Simulation summary

Compound, Space group, Case, Functional, Remark, Result, experiment
Cd3ZnO4, P-43m, "+1% biaxial strain in the (110) plane, other dimensions held", MACE-MPA-0+D3(BJ) (machine-learned potential), -, "E_strain 2.171 meV/atom; average in-plane normal stress (+ tensile, − compressive) 2.210 GPa", -
Zr2Si3C4Ge, R3m, at 6 GPa, PET-OMat-S (machine-learned potential), -, lowest ω_opt(Γ) (< 0 if imaginary) 42.38 cm^-1, -
CaNiSi3, I4mm, -, optB86b-vdW, -, heat of formation -0.51 eV atom⁻¹, -
NbMo3Ru4, P-6m2, -, PBEsol, -, DOS within ~0.2 eV of E_F 0.964 states/eV per atom, -
trigonal Mn2CaP2, #164, uniaxial strain ε = -0.75% along [0001], r2SCAN, -, unit-cell edge length a 3.890 angstrom; lattice parameter c 6.757 angstrom; crystallographic density D_x 3.974 g/cm^3; average nearest-neighbor distance 2.445 angstrom; shortest Mn nearest-neighbour distance 2.328 angstrom; maximum first-shell Mn–neighbour separation r_max 2.356 angstrom, "unstrained Mn2CaP2 (P-3m1): a = 4.096, c = 6.848 Å (X-ray diffraction)"
triclinic Pb3ZrSr4O12, #2, "under biaxial strain of +1.6% in the (010) plane, other dimensions fixed", HISS, -, "calculated direct gap E_g,dir 2.505 eV", -
Cd2CuZnO4, P-42m, -, MS-B86bl, doubtful: the cell and its end members may not have kept one structure, enthalpy of mixing ΔH_mix from the P-43m end members Cd3ZnO4 and Cu3ZnO4 9.663 meV/atom, -
AuGaS2, R-3m, on the lattice of AuAlS2, PBEsol, -, calculated E_g 0.47 eV, -
trigonal HfLaSbO6, #149, -, PBEsol, -, static k value 17.9, -
trigonal La2Ag2SiZn, #156, -, optB88-vdW, -, DOS within ~0.2 eV of E_F 0.894 states/eV per atom, -
rhombohedral Cd5SSe3Te, #160, -, HSE06, -, lowest ω_opt(Γ) (< 0 if imaginary) 23.75 cm^-1, -
rhombohedral Sn3Bi2Sb6, #160, -, LDA, -, DOS within ~0.4 eV of E_F 0.398 states/eV per atom, -